| Crystal | Symmetry | Case | Theory | Remark | Result | experiment |
|---|---|---|---|---|---|---|
| AlBNP | Pmc2₁, no. 26 | neutral B antisite on the Al site (BAl), 64-atom cell | r2SCAN | - | maximum host-atom displacement 0.266 angstrom | - |
| Y3Pt2Au3 | P31m | Zr substituting for Y, 1 in 9 | SevenNet-0 (machine-learned potential) | - | substitution energy 0.66 eV | - |
| Mg-Rh-Au compound Mg₂RhAu | Fm3̄m, no. 225 | - | r2SCAN | - | density of states within about 0.4 eV of the Fermi energy 0.369 states/eV per atom | - |
| W-Mo-Ru compound WMo₂Ru₅ | Fmm2, no. 42 | neutral Ru antisite on the Mo site (RuMo), 32-atom cell | GAM | - | density of states within about 0.4 eV of the Fermi energy 0.874 states/eV per atom | - |
| WMoVSe₆ (tungsten molybdenum vanadium selenide) | - | 2D sheet | r2SCAN | - | lattice parameter a 3.319 angstrom; b lattice parameter 17.32 angstrom; thickness t measured between outermost atomic centres 3.383 angstrom | - |
| Co-Pd-Ni compound Co₄Pd₃Ni₃ | Cm, no. 8 | Fe dopant on a Ni site (FeNi) (next to 5 Co, 4 Ni and 3 Pd), 1 in 9 | r2SCAN | - | substitution energy -0.36 eV | - |
| LaAlSi2 | P-3m1 | (11-20) surface, 8.3 Å film | PBEsol | - | density of states within about 0.2 eV of the Fermi energy 0.411 states/eV per atom | - |
| W₂Sn₂TeS₇ | P1, no. 1 | - | r²SCAN+rVV10 | - | density of states within about 0.4 eV of the Fermi energy 0.324 states/eV per atom; modulus of rigidity (Hill average) 14.31 GPa; E_VRH 37.70 GPa; highest Gamma-point phonon wavenumber of the calculated cell 389.7 1/cm; enthalpy of mixing ΔH_mix from the Cm end members WSnTe₄ and WSnS₄ 1.915 meV/atom; Hill-averaged Poisson ratio 0.317 | - |
| HgS (mercury sulfide) | C2, no. 5 | - | PBEsol | - | electron effective mass 0.74 m_e | HgS (zinc blende, F-43m): electron mass = 0.05 m_e |
| Nb₄Co₄Si₃Ge | P4̄3m, no. 215 | - | r2SCAN | - | electron effective mass 0.24 m_e | - |
| HfAs (hafnium arsenide) | Cmcm, no. 63 | (001) slab, 4.4 Å film | PBEsol | - | density of states within about 0.2 eV of the Fermi energy 0.569 states/eV per atom | - |
| GdNi₄As₂ (gadolinium nickel arsenide) | P4₂/mnm, no. 136 | (100) slab, 7.2 Å film | PBEsol+SOC | - | density of states within about 0.2 eV of the Fermi energy 1.102 states/eV per atom; max. atomic spin moment m_s 6.741 μB; maximum on-site orbital magnetic moment (absolute value) 0.088 μB | - |
| Pt-Ni compound Pt₈Ni | I4/mmm, no. 139 | (100) slab, 16.5 Å film | GAM | doubtful: it includes the strain energy of another functional's geometry | surface formation energy 1.81 J m-2 | - |
| Pt₅SnSb (platinum tin antimonide) | P4/mmm, no. 123 | In dopant on a Sb site (InSb), 1 in 4 | HSE06 | doubtful: it includes the strain energy of another functional's geometry | substitution energy -0.24 eV | - |
| Lu₂Si₂O₇ | P4₁2₁2, no. 92 | neutral O vacancy (VO) (site 4 of 4), 44-atom cell | DD-RSH-CAM | - | theoretical largest spacing between adjacent energy levels near the Fermi level 5.765 eV; theoretical occupied-unoccupied gap 5.765 eV | undoped Lu2Si2O7 (C2/m): optical gap = 7.15 eV (10 K, exciton peak in synchrotron VUV luminescence excitation) |
| TaAlSi | P3212 | (0001) surface, 13.5 Å film | PBEsol | - | vacuum work function 4.01 eV | - |